Within DD-RSH-CAM with spin-orbit coupling, rhombohedral TiBa₂PoO₆ (R3̄) is found to have a calculated E_g of 3.15 eV.
rhombohedral Bi₂CaLi₄ (R3̄m) was studied in HSE06, where its calculated E_g equals 1.01 eV.
Within HSE06, Zn2Si2As3P (Fmm2) is found to have a calculated E_g of 0.93 eV.
triclinic Zr₄Li₆S₁₁ (P1̄) was studied in HSE06, where its calculated E_g equals 1.81 eV.
tetragonal dicobalt boride (Co₂B) (I4/mcm) was studied in r2SCAN+rVV10, where its calculated E_g equals 0.00 eV. Experiment gives it a band gap of 0 eV (a metal, no gap).
hexagonal AcRbO₂ (P6₃/mmc) was studied in HSE06, where its calculated E_g equals 4.20 eV.
tetragonal neodymium dititanate (Nd₂Ti₂O₇) (I4/mmm) was studied in r2SCAN (remark: 4f levels left out), where its calculated E_g equals 2.68 eV.
orthorhombic AgNa₂Sb (Cmcm) was studied in G0W0 with spin-orbit coupling, where its calculated E_g equals 1.27 eV.
hexagonal Pt₂SrBaC₆ (P6mm) was studied in r2SCAN, where its calculated E_g equals 0.00 eV.
rhombohedral Ga₄GeSiS₄ (R3m) was studied in HSE06, where its calculated E_g equals 1.29 eV.
Hg2NbCl7 (Cc) was studied in r2SCAN+rVV10, where its calculated E_g equals 2.05 eV.
Within HSE06, rhombohedral KSbTe₂ (R3̄m) is found to have a calculated E_g of 1.21 eV.
Within HSE06, monoclinic CdCl₂·2H₂O (C2/m) is found to have a calculated E_g of 5.24 eV.
rhombohedral Zn₄KAs₃ (R3̄m) was studied in HSE06, where its calculated E_g equals 0.68 eV.
rhombohedral lead metavanadate (PbV₂O₆) (R3) was studied in r2SCAN, where its calculated E_g equals 2.22 eV. As measured, PbV2O6 (Pnma) has a band gap of 2.6 eV.
KSnClF2 (P21/m) was studied in HSE06, where its calculated E_g equals 3.46 eV.